Simulation summary

## InNbS4 (I-4)
PBE+D3(BJ) results
formation energy: -0.67 eV atom⁻¹

## Ti2MoCN2 (P-3m1), +2.4% uniaxial strain along [1-100], other dimensions held
DFT (PBEsol) results
calculated band-gap energy: 0.00 eV

## GaAl3AsSb3 (Cm)
DFT (PBE) results
hole conductivity effective mass (directional harmonic mean): 0.104 m₀

## Mn7FeNi8 (Fmmm), -0.5% uniaxial strain along [100]
DFT (PBE) results
total magnetic moment per atom: 2.15 Bohr magnetons per atom

## Ge4SSeTe2 (Pm), -2.4% biaxial strain in the (001) plane
r2SCAN+rVV10 results
remark: doubtful: the gap is so narrow that the bands may be crossed or inverted
calculated band-gap energy: 0.05 eV

## GaBP2 (P-3m1)
DFT (r2SCAN) results
density of states within about 0.2 eV of the Fermi energy: 0.283 states/eV per atom

## PtNiSi2 (P2_1, #4), +2% biaxial strain in the (001) plane
CHGNet 0.3.0 (machine-learned potential) results
mean atomic volume: 14.1 Å³/atom

## K2Ca2AsP (P4mm, #99)
MACE-MPA-0 (machine-learned potential) results
compression modulus: 23 GPa

## TaTi2VSi4 (Pmmm, #47), -3.6% biaxial strain in the (001) plane, other dimensions held
DFT (PBEsol) results
density of states within about 0.2 eV of the Fermi energy: 0.524 states/eV per atom

## Ba2AlNbO6 (Fm-3m, #225)
DFT (PBEsol) results
calculated minimum direct band gap: 3.081 eV

## cubic SrTiO3 (Pm-3m), -3% uniaxial strain along [001]
DFT (PBEsol) results
remark: without LO-TO splitting
highest-frequency Γ mode without LO–TO splitting: 603 cm^-1
measured: unstrained SrTiO3 (cubic perovskite, Pm-3m): highest zone-centre phonon 546 cm⁻¹ (earlier experimental reports)

## GaInNAs (R3m, #160), at 3 GPa
rVV10 results
ΔV/V: -5.063 %

## NaAuO2 (C2/m, #12)
PBE+U results
mean atomic volume: 14.1 Å³/atom

## In4SeS3 (Pm)
PBE+SOC results
remark: doubtful
calculated band-gap energy: 0.86 eV

## Y2NiSiO6 (P4/mmm, #123)
DFT (PBE) results
mean atomic volume: 10.4 Å³/atom

## Ru2PtCoAl2 (P4mm, #99)
DFT (PBE) results
mean atomic volume: 13.5 Å³/atom

## RePtS2Te2 (Imm2, #44), -2% biaxial strain in the (100) plane
DFT (PBEsol) results
d_max from Re to its first coordination shell: 2.790 Å
(100) out-of-plane strain: 0.803 %

## orthorhombic ZnGeN2 (Pna21), -3% biaxial strain in the (001) plane
DFT (PBEsol) results
calculated minimum direct band gap: 1.803 eV
measured: unstrained ZnGeN2 (Pna21): band gap 3.3 eV (approximate value)

## CaCeFe2O6 (R32), at 4 GPa
DFT (PBEsol) results
length of lattice vector a: 5.342 Å
length of lattice vector c: 12.62 Å
theoretical density: 6.194 g/cc
average distance from each atom to its closest neighbor: 1.980 Å
minimum distance from O to its nearest neighbors: 1.895 Å
d_max from O to its first coordination shell: 1.918 Å

## GaAlNP (P3m1), -3% biaxial strain in the (0001) plane
DFT-LDA results
length of lattice vector a: 3.351 Å
length of lattice vector c: 11.55 Å
theoretical density: 4.188 g/cc
average distance from each atom to its closest neighbor: 2.035 Å
minimum distance from Ga to its nearest neighbors: 1.956 Å
d_max from Ga to its first coordination shell: 2.294 Å

## AuAg2Sb (P-6m2, #187)
MACE-MPA-0 (machine-learned potential) results
elastic stiffness c44: 11.42 GPa
VRH Poisson's ratio: 0.433
aggregate compressional wave velocity VP: 2.776 km/s
transverse sound velocity vt of the polycrystalline aggregate: 0.951 km/s
elastic Debye temperature θD: 117.6 K

## Ge3N4 (P31c, #159), +1% biaxial strain in the (0001) plane
DFT (PBEsol) results
calculated band-gap energy: 2.00 eV

## MoNbS4 (P-6m2, #187)
DFT-LDA results
elastic stiffness c33: 74.20 GPa
elastic stiffness c44: 15.69 GPa
VRH Poisson's ratio: 0.252

## SnO2 (P6_3mc, #186)
PBE+D3(BJ) results
mean atomic volume: 13.3 Å³/atom
measured: SnO2 (P42/mnm): volume 11.91 Å³/atom (diffraction)